ordered InP₀.₄As₀.₆ (space group No. 119) / revPBE0 (remark: doubtful: the k-mesh, or the interpolation on it, may be too coarse) / theoretical band gap: 1.25 eV [measured: InP0.4As0.6 (alloy, F-43m): band gap = 0.79 eV (film, 77 K, photoluminescence)]
BiSH (space group P3m1) / BLYP+D3 / theoretical minimum direct energy gap: 1.617 eV
ordered Cd₀.₁₂₅Zn₀.₈₇₅S₀.₈₇₅Se₀.₁₂₅ (space group No. 156) / B3PW91 / theoretical band gap: 2.17 eV
CsAuSe2 (space group P4/mbm), at 1 GPa / HSE12 / theoretical band gap: 2.05 eV
ordered Zn₂Si₀.₅Ge₀.₅O₄ (space group No. 12) / hybrid DFT (HSE06) / photon energy at which the absorption coefficient reaches 10 μm⁻¹: 5.599 eV / reflectivity at 589 nm: 8.449 % / refractive index n (λ = 589 nm): 1.820 / extinction coefficient κ (λ = 589 nm): 0.000 / refractive index n (λ = 193 nm): 2.016 / extinction coefficient κ (λ = 193 nm): 0.236
AgCaTe₂ (space group No. 123) / SevenNet-l3i5 (machine-learned potential) / C44: 2.35 GPa / VRH Poisson's ratio: 0.383
LiMgBN2 (space group I-4m2) / hybrid DFT (HSE06) / elastic-constant Debye temperature TD: 560.2 K
YMn2C2 (space group I4/mmm) / DFT (PBEsol) / cell volume per atom: 11.4 A^3/atom
Se₄VW (space group No. 35) / rev-vdW-DF2 / electronic density of states near the Fermi level (within about 0.2 eV): 0.597 states/eV per atom
AlHS₂ (space group No. 31) / G0W0+BSE / optical transition energy (median): 7.449 eV
ordered Ge₀.₅Sn₀.₅Ta₂C₂ (space group No. 82) / revTPSS (remark: doubtful: it includes the strain energy of another functional's geometry) / heat of formation: 0.41 eV atom⁻¹
GaIn₂N₃ (space group No. 115) / DFT (PBEsol) / cell volume per atom: 14.0 A^3/atom
Rb₃S₄Ta (space group No. 217) / hybrid DFT (HSE06) / theoretical band gap: 3.60 eV
BaS₄SrTi (space group No. 107) / SevenNet-l3i5 (machine-learned potential) / cell volume per atom: 25.0 A^3/atom
ordered K₀.₅Li₀.₅NbS₃ (space group No. 146) / MACE-MPA-0 (machine-learned potential) / cell volume per atom: 25.7 A^3/atom
Kr (space group Im-3m) / HSE06+D3 / theoretical band gap: 8.64 eV [measured: Kr (solid): band gap = 11.6 eV (between occupied and unoccupied single-particle bands)]
Mg2AgAu3Hg10 (space group Cm) / DFT (r2SCAN) / mean distance between the mercury site and the 12 closest atoms: 3.298 Å
Zr4HfTaMo2C8 (space group C2/m), +2% biaxial strain in the (001) plane, other dimensions held / DFT (r2SCAN) / electronic density of states near the Fermi level (within about 0.4 eV): 0.347 states/eV per atom / strain energy: 18.68 meV per atom / average in-plane normal stress (+ tensile, − compressive): 12.11 GPa
In₂Si₂O₇ (indium disilicate) (space group No. 227), under biaxial strain of +2% in the (001) plane / DFT (PBEsol) / theoretical band gap: 1.65 eV
AlCo₂Cu₂Ir (space group No. 44), under 6 GPa / v2-sregTM / net magnetic moment μ: 0.53 μB/atom
AlMn₃Ta₂ (space group No. 65), under biaxial strain of +2.4% in the (001) plane / DFT (PBEsol) / lattice parameter a: 4.291 Å / b: 12.93 Å / unit cell dimension c: 2.980 Å / crystallographic density Dx: 11.12 g/cm^3 / avg. NN distance rNN: 2.592 Å / d_min(Al–first shell): 2.612 Å
MgNiGaO4 (space group Imma), +0.5% biaxial strain in the (100) plane / MACE-MPA-0 (machine-learned potential) / cell volume per atom: 10.3 A^3/atom
ordered Si₀.₃₇₅Ge₀.₆₂₅O₂ (space group No. 1), under 6 GPa / DFT (PBEsol) / effective mass of electrons: 0.43 m_e
Pd₅Ru (space group No. 12) / hybrid DFT (HSE06) / theoretical band gap: 0.00 eV
C4H6N4O3S2 (space group P-1) / HSE06+D3 / cell volume per atom: 10.7 A^3/atom [measured: volume = 10.81 Å³/atom (100 K, diffraction)]
BiPt₁₆Sb (space group No. 12) / HSEsol / cell volume per atom: 15.5 A^3/atom
Br₅Rb₂V (space group No. 107), ε_[001] = -1.6%, uniaxial / WC / net magnetic moment μ: 0.25 μB/atom
C₃Si₂Ta (space group No. 156), under 6 GPa / MACE-MPA-0 (machine-learned potential) / cell volume per atom: 11.4 A^3/atom
AlAs₄In₆N₃ (space group No. 160) / DFT (r2SCAN) / heat of formation: 0.11 eV atom⁻¹
Cd2Zn2Se3Te (space group P3m1) / Stillinger-Weber (force field) / min. optical phonon freq. at Γ (imag. as negative): 44.65 cm⁻¹
Ag₅AlPd (space group No. 1) / hybrid DFT (HSE06) / theoretical band gap: 0.00 eV
Mo4GeC2P (space group P-6m2) / rVV10 / electronic density of states near the Fermi level (within about 0.2 eV): 0.685 states/eV per atom